Simulation summary

Calculations on calcium titanium oxide (R3̄) with DFT-LDA yield a volume per atom of 11.6 A^3/atom. Measurements on CaTiO3 (Pnma) find a volume of 11.18 Å³/atom (diffraction). With GGA-PBEsol, we obtain for Na₂LiInBr₆ (R3) an arithmetic mean of the Voigt and Reuss shear moduli of 6.94 GPa, a Young's modulus (Voigt–Reuss–Hill average) of 17.51 GPa, a c11 of 29.22 GPa, a c12 of 10.45 GPa, a c13 of 5.22 GPa and a c33 of 16.32 GPa. Calculations on beta-cristobalite SiO2 (I-42d) (+2.4% shear strain between [110] and [001]) with r²SCAN (remark: without LO-TO splitting) yield a highest optical phonon frequency at Γ of 1138 cm-1. As measured, unstrained SiO2 (P42/mnm) has a highest zone-centre phonon of 966.2 cm⁻¹ (Raman). Calculations on Ta₂NbV₃Mn₆ (Cmmm) (+1% biaxial strain parallel to (010)) with GGA-PBEsol yield a density of states within about 0.4 eV of the Fermi energy of 0.516 states/eV per atom, an E_strain of 2.966 meV per atom and a half-trace of the in-plane stress tensor (compression negative) of 3.692 GPa.